Within Stillinger-Weber (force field), 9R-zinc sulfide is found to have a cell volume per atom of 19.8 Å3/atom. In the lab, ZnS (P63mc) shows a volume of 19.81 Å³/atom (diffraction). boron triiodide [P6_3/m] was studied in HSE06+D3, where its lattice parameter a equals 7.246 angstrom, its unit cell dimension c equals 7.698 angstrom, its mass density equals 3.715 g/cm^3, its mean distance to the closest neighbouring atom equals 2.112 angstrom, its shortest B nearest-neighbour distance equals 2.112 angstrom and its longest B bond length in the first coordination shell equals 2.112 angstrom. As measured, it has a = 6.991, c = 7.364 Å and a density of 3.96 g/cm³ (298 K). SrB2C2 [I4/mcm] was studied in r²SCAN, where its elastic Debye temperature θD equals 741.0 K. TiGe2O6 [P-31m] (on the lattice of ZrGe2O6) was studied in PBEsol (remark: without LO-TO splitting), where its highest optical phonon frequency at Γ equals 647 1/cm.